First-principles data

A (112̄0)-oriented surface of Ti₂AlC MAX phase (P6₃/mmc, No. 194) (4.6 Å thick) was studied in r²SCAN, where its WF equals 3.76 eV.

Within PBEsol, a (010)-oriented surface of Pt₂SSe₃ (Cm, No. 8) (5.6 Å thick) is found to have a WF of 5.46 eV.

Within PBE, the (100) surface of TiNiGe (Pnma) (9.2 Å film) is found to have a WF of 2.84 eV.

A (112̄0)-oriented surface of Ti₂OS₂ (P6̄m2, No. 187) (10.0 Å thick) was studied in PBEsol, where its WF equals 4.54 eV.

Experiment gives LiCoO2 (R-3m) a work function of 4.36 eV (p-type). Within LAK, the (11-20) surface of layered LiCoO2 (R-3m) (4.2 Å film) is found to have a WF of 4.63 eV.

A (100)-oriented surface of ZrTiN (Pmn2₁, No. 31) (4.8 Å thick) was studied in PBE, where its WF equals 3.37 eV.

Within PBEsol, a (100)-oriented surface of RuPb₂ (P4₂/mnm, No. 136) (6.7 Å thick) is found to have a WF of 4.05 eV.

Experimentally, the (110) surface of AlSb (F-43m) has a work function of 4.86 eV ((110) face). Within PBE, a (110)-oriented surface of zinc-blende AlSb (6.5 Å thick) is found to have a WF of 4.92 eV.

A freestanding sheet of Bi₄AsTe₄Cl (C2/m, No. 12) (number of layers: 2) was studied in LDA (remark: doubtful), where its WF equals 4.94 eV.

Within PBE, a (010)-oriented surface of W₄Ag (Fmmm, No. 69) (8.9 Å thick) is found to have a WF of 4.64 eV.

Within LDA, a (110)-oriented surface of beta1-NiZn (3.8 Å thick) is found to have a WF of 4.45 eV.

Within RPBE, a (111)-oriented surface of Cu3Au-type HfRh₃ (4.5 Å thick) is found to have a WF of 4.50 eV.

A (110)-oriented surface of FeCoPt₂ (Pmmm, No. 47) (6.5 Å thick) was studied in PBEsol, where its WF equals 5.25 eV.

A sheet of Ta3S5Te (Cm) (2 layers) was studied in PBE+D3(BJ) (remark: doubtful), where its WF equals 5.28 eV.

A (001)-oriented surface of B20 MnSi (P2₁3, No. 198) (8.9 Å thick) was studied in LDA, where its WF equals 4.35 eV.

A (100)-oriented surface of Ti₃CN₂ (C2/m, No. 12) (4.5 Å thick) was studied in LDA, where its WF equals 4.08 eV.